zirconium tetraiodide (P-43m, cubic), -2% (001) biaxial strain
functional: PBE0@PBE
calculated VBM–CBM gap: 4.27 eV

AlRu2Ti (P4/mmm, tetragonal)
functional: r2SCAN meta-GGA
density of electronic states g(E) within roughly 0.2 eV on either side of the Fermi level: 0.607 states/eV per atom
mean Fermi speed: 3.889 10⁵ m/s

Ga3In2As5 (C2, monoclinic)
functional: PET-MAD-S 1.6+D3(BJ) (machine-learned potential)
formation enthalpy: -0.40 eV per atom

TaNbO5 (C2/m), C2/m order with 100% unlike pairs
functional: r2SCAN meta-GGA
mass per unit volume: 4.842 g cm⁻³
average nearest-neighbour interatomic distance: 1.864 Å
cell parameter a: 8.644 Å
lattice parameter b: 6.807 Å
unit-cell parameter c: 8.374 Å
cell angle beta (conventional cell): 99.90 °

Zn2Cd2S3Se (P3m1, trigonal)
functional: DFT (PBE)
electron effective mass: 0.13 m_0

Al2GaN3 (P3m1, trigonal)
functional: DFT (PBEsol)
cell parameter a: 3.136 Å
unit-cell parameter c: 15.17 Å
mass per unit volume: 4.261 g cm⁻³
average nearest-neighbour interatomic distance: 1.906 Å

SnHgCO (R3m, rhombohedral), shear strain of +5.4% between the [1-100] and [0001] directions
functional: r2SCAN meta-GGA
lowest optical phonon frequency at Γ (imaginary shown as negative): 22.76 cm⁻¹

Al4P2AsSb (Cm, monoclinic)
functional: GW (G0W0 from PBE)
calculated minimum direct band gap: 1.569 eV

CdMgZn2Se4 (P-42m), +2.4% biaxial strain in the (110) plane
functional: DFT (PBE)
remark: without LO-TO splitting
maximum zone-center phonon frequency (no LO-TO splitting): 270 cm⁻¹

BeAl2S4, sheet
functional: DFT (PBEsol)
conduction band minimum below the vacuum level: 3.47 eV

Sn2LaKO6 (P4/mmm, tetragonal), -0.8% (100) biaxial strain
functional: DFT (PBEsol)
unit-cell parameter c: 8.110 Å
mass per unit volume: 6.412 g cm⁻³
average nearest-neighbour interatomic distance: 2.175 Å
shortest La nearest-neighbour distance: 2.668 Å
maximum distance from La to its first-shell neighbors: 2.858 Å
εzz (z normal to the (100) plane): 0.474 %

Li2PbHfSe4 (Pmm2)
functional: GLLB-SC
remark: doubtful
hole conductivity effective mass (directional harmonic mean): 0.542 m_0

InHF2 (P4/mmm), -1.5% biaxial strain in the (001) plane
functional: GW (G0W0 from PBE)
calculated VBM–CBM gap: 3.35 eV

Zr2GeSiO8 (Cmm2, orthorhombic), constrained to the Zr2TiSiO8 lattice
functional: DFT (PBE)
lowest optical phonon frequency at Γ (imaginary shown as negative): 42.16 cm⁻¹
average ε∞: 4.845
static refractive index n(0) averaged over directions: 2.201

ThCoAl4 (Cmcm)
functional: r2SCAN meta-GGA
density of electronic states g(E) within roughly 0.4 eV on either side of the Fermi level: 0.383 states/eV per atom

titanium orthosilicate (Cmmm, orthorhombic), -2.25% biaxial strain parallel to (010), zero out-of-plane strain
functional: DFT (PBE)
calculated VBM–CBM gap: 1.11 eV

double perovskite cesium sodium yttrium chloride, constrained to the Cs2NaLaCl6 lattice
functional: DFT (PBE)
remark: doubtful
hole conductivity effective mass (directional harmonic mean): 2.265 m_0

rocksalt tin monotelluride (Fm-3m, cubic), pressurized to 0.5 GPa
functional: PBE0
remark: doubtful: the run may have ended in a false, metastable or unconverged electronic or spin state
calculated minimum direct band gap: 0.555 eV
measured: SnTe (Fm-3m) at ambient pressure: band gap = 0.2 eV

Ti5W3C4 (R3m), +1% biaxial strain in the (0001) plane
functional: DFT (PBEsol)
density of electronic states g(E) within roughly 0.4 eV on either side of the Fermi level: 0.673 states/eV per atom
E_strain: 3.050 meV atom⁻¹
average in-plane stress (σxx + σyy)/2 (tensile > 0): 3.854 GPa

orthorhombic MgSiN2 (Pna21)
functional: DFT (PBE)
cell parameter a: 5.309 Å
lattice parameter b: 6.495 Å
unit-cell parameter c: 5.027 Å
mass per unit volume: 3.081 g cm⁻³
average nearest-neighbour interatomic distance: 1.836 Å
measured: a = 5.282, b = 6.459, c = 4.986 Å (293 K, powder XRD, on the paper's own axes), density = 3140 kg/m³ (ceramic, 300 K)

HgCdMgTe3 (P3m1, trigonal)
functional: DFT (PBEsol)
remark: doubtful: the gap is so narrow that the bands may be inverted
electron effective mass: 0.03 m_0

TiCo (P-6m2)
functional: DFT (PBEsol)
cell parameter a: 2.821 Å
unit-cell parameter c: 3.756 Å
mass per unit volume: 6.849 g cm⁻³
average nearest-neighbour interatomic distance: 2.486 Å
shortest Co nearest-neighbor distance: 2.486 Å

K2As2SnS6 (P-3, trigonal)
functional: DFT (PBEsol)
atomic volume: 25.2 Å³/atom
measured: volume = 25.59 Å³/atom (293 K, diffraction)

ZrAl2BaO6 (R32, rhombohedral)
functional: DFT (PBE)
electron effective mass: 0.88 m_0